Zn3In2S6 (P3m1) by DFT-HSE06 -> calculated energy gap 1.03 eV; vs expt.: band gap = 2.8 eV (optical absorption)
RbCr2F6 (P2/m) by r²SCAN+U (remark: the magnetic order is undecided) -> total magnetic moment per atom 0.78 μB per atom
MnCrNbO6 (P312) by r²SCAN+rVV10 -> ρ 5.53 g/cm^3, signed distance to the hull of all other phases (positive above) 118 meV atom⁻¹, cohesive energy of the solid 5.87 eV/atom
GdMnSi (P4/nmm) by DFT-PBE -> ρ 7.12 g/cm^3, signed distance to the hull of all other phases (positive above) -2 meV atom⁻¹, cohesive energy of the solid 4.60 eV/atom, density of states at the Fermi level 0.87 per eV per atom